First-principles data

ZrTiGe4O12 (C2), +3.6% shear strain between [001] and [010] by GGA-PBE => E_strain 2.458 meV per atom, σ_shear 1.569 GPa
trigonal TaMoSTe3 (P3m1, #156), -3.6% uniaxial strain parallel to [1-100] by optB88-vdW => DOS near E_F (about ±0.2 eV) 0.591 states/eV per atom, E_strain 12.87 meV per atom, stress along the uniaxial loading direction (positive for tension) -4.456 GPa
monoclinic In2GaAlN4 (C2, #5) by GGA-PBEsol (remark: doubtful: it relaxed to a cell whose proportions differ from the given one's by over 8%) => atomic volume 13.0 Å^3/atom
purple plague (AuAl2) (Fm-3m, #225), pressure: 3 GPa by GGA-PBEsol => atomic volume 17.6 Å^3/atom; vs measured: AuAl2 (Fm-3m) at ambient pressure: volume 18.00 Å³/atom (diffraction)